Calculated properties

[r2SCAN meta-GGA] triclinic CuMg₂(PO₄)₂ (#2): phonon cut-off frequency ν_max = 1200 cm^-1, highest zone-center longitudinal optical phonon frequency = 1188 cm^-1, centroid of the phonon DOS = 491 cm^-1, Debye characteristic temperature from the first moment of the phonon spectrum = 943 K, widest phononic band gap = 272 cm^-1, zero-point energy = 91.4 meV atom⁻¹
[r2SCAN meta-GGA] Ca3GeO (Pnma): phonon cut-off frequency ν_max = 429 cm^-1, centroid of the phonon DOS = 204 cm^-1, Debye characteristic temperature from the first moment of the phonon spectrum = 392 K, widest phononic band gap = 0 cm^-1, zero-point energy = 38.0 meV atom⁻¹, specific isochoric heat capacity c_v at T = 298 K = 0.543 J/(g K)
[r2SCAN meta-GGA] cubic gadolinium pyrogermanate (Gd₂Ge₂O₇) (#227): phonon cut-off frequency ν_max = 748 cm^-1, centroid of the phonon DOS = 370 cm^-1, Debye characteristic temperature from the first moment of the phonon spectrum = 709 K, widest phononic band gap = 0 cm^-1, zero-point energy = 68.7 meV atom⁻¹, specific isochoric heat capacity c_v at T = 298 K = 0.361 J/(g K)
[r2SCAN meta-GGA] AlB2-type zirconium diboride: phonon cut-off frequency ν_max = 789 cm^-1, centroid of the phonon DOS = 485 cm^-1, Debye characteristic temperature from the first moment of the phonon spectrum = 931 K, widest phononic band gap = 115 cm^-1, zero-point energy = 90.3 meV atom⁻¹, specific isochoric heat capacity c_v at T = 298 K = 0.424 J/(g K); vs experiment: Debye temperature 585 K (calorimetric, low temperature, acoustic modes only convention, low-temperature heat capacity)
[r2SCAN meta-GGA] cubic Nb₃Cr₃C (#227) (remark: may be too low, without LO-TO splitting): phonon cut-off frequency ν_max = 677 cm^-1
[r2SCAN+U] tetragonal FeScTeO₆ (#102): phonon cut-off frequency ν_max = 782 cm^-1, centroid of the phonon DOS = 393 cm^-1, Debye characteristic temperature from the first moment of the phonon spectrum = 753 K, widest phononic band gap = 8 cm^-1, zero-point energy = 73.0 meV atom⁻¹, specific isochoric heat capacity c_v at T = 298 K = 0.508 J/(g K)
[r2SCAN meta-GGA] Er3Au3Sb4 (I-43d): phonon cut-off frequency ν_max = 178 cm^-1, centroid of the phonon DOS = 102 cm^-1, Debye characteristic temperature from the first moment of the phonon spectrum = 195 K, widest phononic band gap = 0 cm^-1, zero-point energy = 18.9 meV atom⁻¹, specific isochoric heat capacity c_v at T = 298 K = 0.154 J/(g K)
[r2SCAN meta-GGA] orthorhombic CaGaP (#62) (remark: has imaginary modes; may be too low, without LO-TO splitting): phonon cut-off frequency ν_max = 349 cm^-1
[r2SCAN+U] tetragonal CoMnCrO₄ (#91): phonon cut-off frequency ν_max = 682 cm^-1, centroid of the phonon DOS = 404 cm^-1, Debye characteristic temperature from the first moment of the phonon spectrum = 775 K, widest phononic band gap = 0 cm^-1, zero-point energy = 75.2 meV atom⁻¹, specific isochoric heat capacity c_v at T = 298 K = 0.548 J/(g K)
[r2SCAN meta-GGA] monoclinic Rb₂KYF₆: phonon cut-off frequency ν_max = 466 cm^-1, centroid of the phonon DOS = 181 cm^-1, Debye characteristic temperature from the first moment of the phonon spectrum = 348 K, widest phononic band gap = 120 cm^-1, zero-point energy = 33.7 meV atom⁻¹, specific isochoric heat capacity c_v at T = 298 K = 0.554 J/(g K)
[r2SCAN meta-GGA] tetragonal RbYS₄ (#125): phonon cut-off frequency ν_max = 486 cm^-1, centroid of the phonon DOS = 196 cm^-1, Debye characteristic temperature from the first moment of the phonon spectrum = 375 K, widest phononic band gap = 194 cm^-1, zero-point energy = 36.4 meV atom⁻¹, specific isochoric heat capacity c_v at T = 298 K = 0.451 J/(g K)
[r2SCAN meta-GGA] Li2Ga2GeS6 (Fdd2): phonon cut-off frequency ν_max = 426 cm^-1, highest zone-center longitudinal optical phonon frequency = 426 cm^-1, centroid of the phonon DOS = 227 cm^-1, Debye characteristic temperature from the first moment of the phonon spectrum = 436 K, widest phononic band gap = 20 cm^-1, zero-point energy = 42.2 meV atom⁻¹
[r2SCAN meta-GGA] orthorhombic GeRuS (#31): phonon cut-off frequency ν_max = 438 cm^-1, highest zone-center longitudinal optical phonon frequency = 438 cm^-1, centroid of the phonon DOS = 246 cm^-1, Debye characteristic temperature from the first moment of the phonon spectrum = 473 K, widest phononic band gap = 24 cm^-1, zero-point energy = 45.8 meV atom⁻¹
[r2SCAN meta-GGA] monoclinic molybdenum(VI) oxide (MoO₃) (#7): phonon cut-off frequency ν_max = 1025 cm^-1, highest zone-center longitudinal optical phonon frequency = 1025 cm^-1, centroid of the phonon DOS = 409 cm^-1, Debye characteristic temperature from the first moment of the phonon spectrum = 785 K, widest phononic band gap = 239 cm^-1, zero-point energy = 76.1 meV atom⁻¹; vs experiment: MoO3 (Pnma): Debye temperature 340 K (calorimetric, specific heat)
[r2SCAN meta-GGA] L12 ZrIr3 (Pm-3m): phonon cut-off frequency ν_max = 225 cm^-1, centroid of the phonon DOS = 150 cm^-1, Debye characteristic temperature from the first moment of the phonon spectrum = 289 K, widest phononic band gap = 7 cm^-1, zero-point energy = 28.0 meV atom⁻¹, specific isochoric heat capacity c_v at T = 298 K = 0.143 J/(g K)
[r2SCAN meta-GGA] ZnGeO3 (C2/c): phonon cut-off frequency ν_max = 879 cm^-1, highest zone-center longitudinal optical phonon frequency = 864 cm^-1, centroid of the phonon DOS = 377 cm^-1, Debye characteristic temperature from the first moment of the phonon spectrum = 723 K, widest phononic band gap = 107 cm^-1, zero-point energy = 70.1 meV atom⁻¹
[r2SCAN+U] triclinic barium nickel pyrophosphate (BaNiP₂O₇) (#2): phonon cut-off frequency ν_max = 1253 cm^-1, highest zone-center longitudinal optical phonon frequency = 1253 cm^-1, centroid of the phonon DOS = 472 cm^-1, Debye characteristic temperature from the first moment of the phonon spectrum = 906 K, widest phononic band gap = 131 cm^-1, zero-point energy = 87.9 meV atom⁻¹
[r2SCAN meta-GGA] A15 Ti₃Ir: phonon cut-off frequency ν_max = 324 cm^-1, centroid of the phonon DOS = 169 cm^-1, Debye characteristic temperature from the first moment of the phonon spectrum = 324 K, widest phononic band gap = 0 cm^-1, zero-point energy = 31.4 meV atom⁻¹, specific isochoric heat capacity c_v at T = 298 K = 0.279 J/(g K); vs experiment: Debye temperature 239 K (polycrystal, calorimetric, T³ term of the low-temperature heat capacity)
[r2SCAN meta-GGA] Ba3Tm4O9 (R32): phonon cut-off frequency ν_max = 694 cm^-1, highest zone-center longitudinal optical phonon frequency = 694 cm^-1, centroid of the phonon DOS = 255 cm^-1, Debye characteristic temperature from the first moment of the phonon spectrum = 490 K, widest phononic band gap = 0 cm^-1, zero-point energy = 47.5 meV atom⁻¹
[r2SCAN+U] monoclinic Na₂CrH₂F₈ (#12): phonon cut-off frequency ν_max = 3325 cm^-1, highest zone-center longitudinal optical phonon frequency = 3320 cm^-1, centroid of the phonon DOS = 476 cm^-1, Debye characteristic temperature from the first moment of the phonon spectrum = 914 K, widest phononic band gap = 2259 cm^-1, zero-point energy = 88.6 meV atom⁻¹
[r2SCAN+U] BaCoNb2O8 (P-1): phonon cut-off frequency ν_max = 899 cm^-1, highest zone-center longitudinal optical phonon frequency = 893 cm^-1, centroid of the phonon DOS = 370 cm^-1, Debye characteristic temperature from the first moment of the phonon spectrum = 709 K, widest phononic band gap = 47 cm^-1, zero-point energy = 68.8 meV atom⁻¹
[r2SCAN meta-GGA] monoclinic AuAsO₃ (#12) (remark: may be too low, without LO-TO splitting): phonon cut-off frequency ν_max = 760 cm^-1
[r2SCAN+rVV10] monoclinic Sr₄TeSe₃ (#13): phonon cut-off frequency ν_max = 199 cm^-1, highest zone-center longitudinal optical phonon frequency = 199 cm^-1, centroid of the phonon DOS = 114 cm^-1, Debye characteristic temperature from the first moment of the phonon spectrum = 218 K, widest phononic band gap = 0 cm^-1, zero-point energy = 21.1 meV atom⁻¹
[r2SCAN+rVV10] monoclinic C₁₀H₈MnO₆ (#15): phonon cut-off frequency ν_max = 3209 cm^-1, centroid of the phonon DOS = 1018 cm^-1, Debye characteristic temperature from the first moment of the phonon spectrum = 1952 K, widest phononic band gap = 1364 cm^-1, zero-point energy = 189.2 meV atom⁻¹, specific isochoric heat capacity c_v at T = 298 K = 0.937 J/(g K)
[r2SCAN+rVV10] Cs2NaErCl6 (Fm-3m): phonon cut-off frequency ν_max = 307 cm^-1, centroid of the phonon DOS = 125 cm^-1, Debye characteristic temperature from the first moment of the phonon spectrum = 239 K, widest phononic band gap = 50 cm^-1, zero-point energy = 23.2 meV atom⁻¹, specific isochoric heat capacity c_v at T = 298 K = 0.358 J/(g K)
[r2SCAN+rVV10] chloromagnesite (magnesium dichloride): phonon cut-off frequency ν_max = 401 cm^-1, highest zone-center longitudinal optical phonon frequency = 401 cm^-1, centroid of the phonon DOS = 205 cm^-1, Debye characteristic temperature from the first moment of the phonon spectrum = 393 K, widest phononic band gap = 0 cm^-1, zero-point energy = 38.1 meV atom⁻¹
[r2SCAN meta-GGA] BaInO3 (Pm-3m) (remark: has imaginary modes; may be too low, without LO-TO splitting): phonon cut-off frequency ν_max = 658 cm^-1
[r2SCAN+rVV10] tetragonal Hg₄CdTeSe₄ (#119) (remark: may be too low, without LO-TO splitting): phonon cut-off frequency ν_max = 186 cm^-1
[r2SCAN meta-GGA] cubic Na₄Al₃Ge₃O₁₂Cl (#218): phonon cut-off frequency ν_max = 949 cm^-1, centroid of the phonon DOS = 394 cm^-1, Debye characteristic temperature from the first moment of the phonon spectrum = 757 K, widest phononic band gap = 144 cm^-1, zero-point energy = 73.3 meV atom⁻¹, specific isochoric heat capacity c_v at T = 298 K = 0.676 J/(g K)
[r2SCAN meta-GGA] orthorhombic MnInCrSe₃ (#63): phonon cut-off frequency ν_max = 282 cm^-1, centroid of the phonon DOS = 134 cm^-1, Debye characteristic temperature from the first moment of the phonon spectrum = 258 K, widest phononic band gap = 12 cm^-1, zero-point energy = 25.0 meV atom⁻¹, specific isochoric heat capacity c_v at T = 298 K = 0.312 J/(g K)
[r2SCAN meta-GGA] orthorhombic Mg₁₄CdZnO₁₆ (#47): phonon cut-off frequency ν_max = 710 cm^-1, highest zone-center longitudinal optical phonon frequency = 709 cm^-1, centroid of the phonon DOS = 373 cm^-1, Debye characteristic temperature from the first moment of the phonon spectrum = 716 K, widest phononic band gap = 13 cm^-1, zero-point energy = 69.4 meV atom⁻¹
[r2SCAN+rVV10] tetragonal Mg₂CdZnSe₄ (#121): phonon cut-off frequency ν_max = 334 cm^-1, highest zone-center longitudinal optical phonon frequency = 334 cm^-1, centroid of the phonon DOS = 166 cm^-1, Debye characteristic temperature from the first moment of the phonon spectrum = 319 K, widest phononic band gap = 49 cm^-1, zero-point energy = 31.0 meV atom⁻¹